Calculations on the potassium nickel telluride K2NiTe2 (C2/m) with GGA-PBEsol yield a bulk elastic modulus of 26 GPa.

Calculations on a (100)-oriented intermetallic Ni7Al surface (I4/mmm) (7.0 Å thick layer) with PET-OMat-S (machine-learned potential) yield a surface energy γ of 2.4 J/m^2.

Calculations on Vac(O)^{×} (next to 3 Zn) in potassium sodium zinc oxide KNaZn3O4 (Cm) (cell size N_atoms = 27) with HLE17 yield a calculated largest Eg near the Fermi energy of 2.600 eV and a calculated energy gap between occupied and unoccupied states of 2.600 eV.

Calculations on the (110) surface of VMnFeGa (F-43m) (6.0 Å film) with r²SCAN (remark: doubtful) yield a net magnetic moment μ of 1.0 Bohr magnetons per atom.

With LDA, we obtain for Vac(Ni)^{×} (site 2 of 3) in intermetallic Ni5Ga6 (C2/m) (cell size N_atoms = 33) a mean density of states in a window of roughly ±0.4 eV centred on EF of 0.424 states/eV per atom.

Calculations on the zirconium selenide ZrSe3 (P21/m) with r2SCAN+rVV10 yield a calculated largest Eg near the Fermi energy of 0.615 eV and a calculated energy gap between occupied and unoccupied states of 0.615 eV. Measurements on ZrSe3 (P21/m) find a band gap of 1.1 eV (single crystal, 295 K, optical absorption).

Calculations on In2Ni4Sb2TiZr3 (C2) with r²SCAN (remark: doubtful) yield an electron effective mass m* of 0.59 m0.

With GGA-PBEsol, we obtain for H(i)^{×} in GeSi3Sr2Zn4 (P-4m2) (cell size N_atoms = 30) a mean density of states in a window of roughly ±0.4 eV centred on EF of 0.195 states/eV per atom.

With GGA-PBEsol, we obtain for the potassium chromium oxide K2Cr3O10 (P21/c) an a-axis length of 7.443 Å, a lattice parameter b of 17.63 Å and a c-axis length of 9.621 Å.

Calculations on the (110) surface of YTaN2O (Pmc21) (12.5 Å film) with HSEsol (remark: doubtful: it includes the strain energy of another functional's geometry) yield a surface energy γ of 1.6 J/m^2.

With rSCAN, we obtain for a (100)-oriented AsO8VY2 surface (I-4m2) (7.1 Å thick layer) (remark: doubtful: it includes the strain energy of another functional's geometry) a surface energy γ of 0.7 J/m^2.

With GGA-PBEsol, we obtain for Vac(Sc)^{×} in AsBaO5Sc (C2/c) (cell size N_atoms = 32) (remark: doubtful) a calculated largest Eg near the Fermi energy of 2.204 eV.

Calculations on the (110) surface of MgSc2Fe (P4/mmm) (4.4 Å film) with PBEsol+DMFT yield a maximum dynamically screened moment of a d shell in the paramagnetic state of 0.963 Bohr magnetons, an instantaneous d-shell moment (maximum over sites) of 1.965 Bohr magnetons and a m*/m_band of 1.658.

Calculations on the (001) surface of Sr5Ga2 (C2/c) (8.1 Å film) with r2SCAN+SOC yield a mean density of states in a window of roughly ±0.2 eV centred on EF of 1.084 states/eV per atom.

Calculations on Ga substituting for Sn (site 2 of 4) in Sn8GeSi7 (P-4) (1 in 16) with GGA-PBEsol yield an energy of substitution of 0.0 eV.

Calculations on a (110)-oriented intermetallic TiCrIrZn surface (F-43m) (4.3 Å thick layer) with MACE-MPA-0 (machine-learned potential) yield a surface energy γ of 1.7 J/m^2.

With r²SCAN, we obtain for MgHgS2 (Pmn21) a bulk elastic modulus of 59 GPa.

Calculations on the (100) facet of lanthanum hafnium niobium nitride LaHfNbN3 (P21/m) (16.7 Å thick layer) with vdW-DF-cx (remark: doubtful: it includes the strain energy of another functional's geometry) yield a surface energy γ of 2.5 J/m^2.

With LDA, we obtain for Sn(As) (site 4 of 8) in indium gallium arsenide In5Ga3As8 (Pm) (1-in-16 replacement) (remark: doubtful: the moment doesn't fit the electron count, so bands are partly filled on this k-mesh) a total spin magnetic moment of the cell of 0.527 Bohr magnetons and a maximum local spin moment of 0.074 Bohr magnetons.

Calculations on BrF2Rb (R-3m) with GGA-PBEsol yield an E_form of -1.8 eV per atom.

With GGA-PBEsol, we obtain for CsKPb2Br6 (Amm2) a V/N of 35 Å^3/atom.

Calculations on a neutral Al-on-Ru antisite in RuCoCu2Al6 (P3m1) (40-atom cell, from the pure elements) with r²SCAN yield a defect formation energy of 1.6 eV.

Calculations on the hafnium titanium silicide Hf2TiSi2 (P4/mbm) with PET-OMat-S (machine-learned potential) yield a bulk elastic modulus of 147 GPa.

With r2SCAN+D3(BJ), we obtain for a nanosheet of Cl2F2La2Se (R-3m) (number of layers: 2) an electron affinity (EA) of 4.0 eV.